Simulation summary

## ScCuZnAl (space group F-43m, #216)
PBEsol results
lattice constant a: 6.215 Å

## Al2O3 (space group Pbcn, #60), aluminum-site zirconium, 1 of 16 replaced
r2SCAN results
lattice constant a: 7.064 Å
lattice constant b: 4.847 Å
lattice constant c: 5.015 Å
mean distance from the doped site to its 6 nearest neighbours: 2.181 Å
change in volume per atom: 3.203 %

## In4Al12SnSb15 (space group Imm2, #44)
r2SCAN results
lattice constant a: 8.809 Å
lattice constant b: 8.854 Å
lattice constant c: 25.31 Å

## GeSi5C6 (space group Cm, #8), silicon-site aluminum (site 4 of 5), 10% Al-doped
r²SCAN+D3(BJ) results
lattice constant a: 10.92 Å
lattice constant b: 3.063 Å
lattice constant c: 9.663 Å
mean distance from the doped site to its 4 nearest neighbours: 1.965 Å
change in volume per atom: 1.317 %

## CaLaAl2Si2 (space group C2/m)
r2SCAN results
lattice constant a: 7.273 Å
lattice constant b: 4.199 Å
lattice constant c: 8.951 Å
density: 3.513 g/cm³
mean distance to the nearest neighbour: 2.704 Å
mean distance from La to its 12 nearest neighbours: 3.335 Å

## TiMoNi2Al4 (space group Pmm2, #25)
r2SCAN results
lattice constant a: 2.804 Å
lattice constant b: 4.345 Å
lattice constant c: 9.061 Å

## Ba2TiNbO6 (space group Fm-3m, #225), titanium-site platinum, 1 of 4 replaced
PBEsol results
lattice constant a: 8.083 Å
mean distance from the doped site to its 6 nearest neighbours: 2.108 Å
change in volume per atom: 1.406 %

## CsIn3 (space group I-4m2)
PBEsol results
lattice constant a: 7.059 Å
lattice constant c: 16.75 Å
density: 5.698 g/cm³
mean distance to the nearest neighbour: 3.156 Å
mean distance from Cs to its 16 nearest neighbours: 4.152 Å
measured: a = 7.047, c = 16.803 Å (diffraction)

## Ti8Ir2Ga (space group C2/m)
r2SCAN results
lattice constant a: 13.10 Å
lattice constant b: 4.439 Å
lattice constant c: 6.911 Å
density: 7.985 g/cm³
mean distance to the nearest neighbour: 2.647 Å
β of the conventional cell: 119.9 °

## Sc2Cu3Ga (space group R-3m, #166), gallium-site cadmium, 1 of 4 replaced
r2SCAN results
lattice constant a: 5.106 Å
lattice constant c: 12.41 Å
mean distance from the doped site to its 6 nearest neighbours: 2.604 Å
change in volume per atom: 2.052 %

## Ba2Au3 (space group R-3m)
r2SCAN results
lattice constant a: 4.816 Å
lattice constant c: 23.95 Å

## HfNb2Mo (space group P4/mmm), V substituting for Nb, 1 in 16
r2SCAN results
lattice constant a: 3.242 Å
lattice constant c: 6.924 Å
mean distance from the doped site to its 13 nearest neighbours: 2.972 Å
change in volume per atom: -0.779 %

## ordered Pb2SnS0.5Te2.5 (space group P3m1, #156), tellurium-site iodine (site 3 of 5), 1 of 20 replaced
r2SCAN results
lattice constant a: 4.538 Å
lattice constant c: 22.27 Å
mean distance from the doped site to its 6 nearest neighbours: 3.424 Å
change in volume per atom: 0.528 %

## LuZnPO (space group C2/m, #12)
r2SCAN results
lattice constant a: 6.629 Å
lattice constant b: 3.827 Å
lattice constant c: 10.21 Å
density: 7.546 g/cm³
mean distance to the nearest neighbour: 2.274 Å
mean distance from Lu to its 4 nearest neighbours: 2.258 Å

## ordered CdSe0.125Te0.875 (space group Fmm2, #42), tellurium-site antimony (site 1 of 3), 14.3% Sb-doped
r2SCAN results
lattice constant a: 9.113 Å
lattice constant b: 18.48 Å
lattice constant c: 13.02 Å
mean distance from the doped site to its 4 nearest neighbours: 2.775 Å
change in volume per atom: -0.377 %

## Ti4MnIr (space group P4/mmm, #123), iridium-site cobalt, 1 of 4 replaced
r2SCAN results
lattice constant a: 3.044 Å
lattice constant c: 9.651 Å
mean distance from the doped site to its 8 nearest neighbours: 2.637 Å
change in volume per atom: -0.457 %

## D022 NbAl3 (space group I4/mmm), Ni substituting for Nb, 1 in 9
r2SCAN results
lattice constant a: 3.836 Å
lattice constant c: 8.490 Å
mean distance from the doped site to its 12 nearest neighbours: 2.776 Å
change in volume per atom: -0.956 %

## L12 Ni3Fe, nickel-site sodium, 1 of 24 replaced
r2SCAN results
lattice constant a: 3.536 Å
mean distance from the doped site to its 12 nearest neighbours: 2.571 Å
change in volume per atom: 1.924 %

## MnHgTe2 (space group R-3m, #166), mercury-site aluminum, 1 of 7 replaced
PBEsol results
lattice constant a: 3.823 Å
lattice constant c: 23.85 Å
mean distance from the doped site to its 6 nearest neighbours: 2.870 Å
change in volume per atom: 1.889 %

## Au5Cu4Ga2 (space group C2/m, #12)
PBEsol results
lattice constant a: 8.766 Å
lattice constant b: 3.859 Å
lattice constant c: 9.805 Å
density: 14.16 g/cm³
mean distance to the nearest neighbour: 2.631 Å
β of the conventional cell: 102.9 °

## AgC4N3 (space group Cm)
r²SCAN+D3(BJ) results
lattice constant a: 11.45 Å
lattice constant b: 7.851 Å
lattice constant c: 6.380 Å

## SnGeSi4 (space group P3m1, #156), germanium-site indium (next to 1 Ge and 3 Si), 1 of 6 replaced
r2SCAN results
lattice constant a: 4.007 Å
lattice constant c: 19.90 Å
mean distance from the doped site to its 4 nearest neighbours: 2.559 Å
change in volume per atom: 1.196 %

## La3CuAl3Si2 (space group P-62m, #189)
r2SCAN results
lattice constant a: 7.231 Å
lattice constant c: 4.391 Å
density: 5.156 g/cm³
mean distance to the nearest neighbour: 2.835 Å
mean distance from Cu to its 9 nearest neighbours: 2.805 Å

## Ga6AlAsSb6 (space group Imm2, #44), antimony-site germanium (site 3 of 3), 1 of 12 replaced
r2SCAN results
lattice constant a: 4.258 Å
lattice constant b: 29.96 Å
lattice constant c: 6.028 Å
mean distance from the doped site to its 4 nearest neighbours: 2.464 Å
change in volume per atom: -1.651 %

## wurtzite CdTe, cadmium-site vanadium, 1 of 18 replaced
r2SCAN results
lattice constant a: 4.630 Å
lattice constant c: 7.558 Å
change in volume per atom: -0.587 %

## CaLaSe2 (space group I41/amd, #141), selenium-site phosphorus, 1 of 16 replaced
r2SCAN results
lattice constant a: 6.032 Å
lattice constant c: 12.03 Å
mean distance from the doped site to its 6 nearest neighbours: 2.924 Å
change in volume per atom: -0.027 %

## La3CuN3 (space group P4/mmm, #123)
r2SCAN results
lattice constant a: 3.772 Å
lattice constant c: 8.723 Å

## Mg2CuInSe4 (space group Cm, #8)
r2SCAN results
lattice constant a: 15.31 Å
lattice constant b: 4.177 Å
lattice constant c: 7.217 Å

## H4MnAs3NS6 (space group R3, #146), nitrogen-site oxygen, 1 of 4 replaced
r2SCAN results
lattice constant a: 9.127 Å
lattice constant c: 11.18 Å
mean distance from the doped site to its 4 nearest neighbours: 1.324 Å
change in volume per atom: -2.313 %

## Sc6MnGa5 (space group Immm, #71), scandium-site zirconium (next to 6 Ga, 2 Mn and 6 Sc), 1 of 12 replaced
r2SCAN results
lattice constant a: 4.675 Å
lattice constant b: 6.589 Å
lattice constant c: 14.03 Å
mean distance from the doped site to its 14 nearest neighbours: 3.035 Å
change in volume per atom: 0.082 %

## ordered GaSe0.5S0.5 (space group Pmn21, #31)
r²SCAN+D3(BJ) results
lattice constant a: 3.669 Å
lattice constant b: 15.89 Å
lattice constant c: 6.349 Å

## ordered Sn0.0625Si0.4375Ge0.5 (space group Pmm2, #25)
r2SCAN results
lattice constant a: 3.968 Å
lattice constant b: 7.941 Å
lattice constant c: 11.23 Å